DFT results

GGA-PBEsol gives orthorhombic Au2Ga2SeTe3 (Fmm2) (on the lattice of In2Ga2SeTe3) an average nearest-neighbor distance of 2.595 Å and a mean bond length between the Au site and its 10 nearest neighbours of 3.347 Å. PET-OMat-S (machine-learned potential) predicts that InB4P5 (Cm) has a V/N of 13.9 Å3/atom. PET-OMAD-S (machine-learned potential) gives monoclinic HfO2 a GH of 101.6 GPa and an aggregate Young's modulus Y (VRH) of 259.7 GPa. As measured, it has a shear modulus of 109.2 GPa (powder, sonic resonance at room temperature) and a Young's modulus of 240 GPa (monoclinic, 298 K). r²SCAN predicts that tetragonal SrC2 (-1.5% uniaxial strain along [110]) has a strain energy of 1.365 meV atom⁻¹ and a uniaxial stress (+ tensile, − compressive) of -1.572 GPa. PET-OMat-S (machine-learned potential) predicts that cubic Mg3Cu3As4 (P-43m) (+2% biaxial strain in the (001) plane) has a strain energy of 3.714 meV atom⁻¹ and an avg. in-plane stress (+ = tension) of 1.472 GPa. GGA-PBEsol gives tetragonal WMoIrO9 (P4mm) (at 6 GPa) a relative change in volume ΔV/V0 of -2.479 %. GGA-PBEsol predicts that 4H-Ag (P63/mmc) (+1.5% uniaxial strain along [1-100]) has a lattice parameter a of 2.899 Å, a cell parameter along the c axis of 9.303 Å, a crystal density of 10.70 g/cm³, an average nearest-neighbor distance of 2.853 Å, a smallest first-neighbour distance of silver of 2.853 Å and a longest Ag bond length in the first coordination shell of 2.899 Å. When unstrained Ag (P63/mmc) is measured, a = 2.886, c = 10 Å (diffraction). When unstrained Ag (phase not stated) is measured, the density is 10.5 g/cm³ (293 K, cubic). PET-OMAD-S (machine-learned potential) gives orthorhombic Cu6GaSi (Pmm2) (remark: without LO-TO splitting) a highest phonon wavenumber at q = 0 (without LO–TO splitting) of 283 cm⁻¹. LDA gives Mo2IrCu (Pmm2) (at 2 GPa) an electronic density of states at the Fermi level N(EF) of 0.666 states/eV per atom and an average electron speed at the Fermi level of 4.117 10⁵ m/s. GFN1-xTB (tight binding) predicts that orthorhombic Al7N2P3As2 (Imm2) has a ΘD (elastic) of 414.8 K. GGA-PBE predicts that orthorhombic Co3Cu3Sn2 (Pmm2) (-2.4% uniaxial strain along [100]) has a net magnetic moment μ of 0.30 μB per atom. EAM (force field) gives orthorhombic TaW2 (Fmmm) (+1.5% biaxial strain in the (001) plane) a V/N of 16.7 Å3/atom. PET-OMAD-S (machine-learned potential) gives trigonal InGaP2 (P3m1) an enthalpy of formation of -0.27 eV/atom. LDA predicts that Ag2Ga2SeS3 (P1) (P1 order with 50% unlike pairs) (remark: doubtful: it includes the strain energy of another functional's geometry) has an enthalpy of formation of -0.42 eV/atom. r²SCAN gives Sn2GeSi5 (Cm) an enthalpy of formation of 0.13 eV/atom. MACE-MPA-0 (machine-learned potential) predicts that trigonal ZrTa2C2Si (P-3m1) (remark: without LO-TO splitting) has a highest phonon wavenumber at q = 0 (without LO–TO splitting) of 498 cm⁻¹. GGA-PBEsol gives a freestanding sheet of NiO (on the lattice of SnO) (remark: doubtful) a net magnetic moment μ of 0.35 μB per atom. GGA-PBE predicts that hexagonal Mn3Cu7Sb3 (P63/m) has a lattice parameter a of 10.29 Å and a cell parameter along the c axis of 4.271 Å. MACE-MPA-0 (machine-learned potential) predicts that orthorhombic PtFeNi2 (Pmmm) (remark: not the ground state) has an enthalpy of formation of -0.10 eV/atom. r²SCAN predicts that Zn4Se2TeS (Amm2) has a V/N of 23.3 Å3/atom. HSE03 predicts that a sheet of MnSb2F12 has a computed energy band gap of 4.38 eV. r²SCAN gives a freestanding sheet of GeS (-1.2% biaxial strain in its plane) a conduction band minimum below the vacuum level of 3.38 eV. GGA-PBEsol gives monoclinic Pt3PdGeSi3 (Pm) (+2% uniaxial strain along [010]) an electronic DOS in a window of about ±0.2 eV centered on the Fermi energy of 0.238 states/eV per atom, a strain energy of 2.414 meV atom⁻¹ and a uniaxial stress (+ tensile, − compressive) of 2.566 GPa. EAM (force field) predicts that tetragonal Fe2CoNi (P4/mmm) (remark: doubtful: it relaxed to a cell whose proportions differ from the given one's by over 8%) has a bulk modulus B0 of 155 GPa.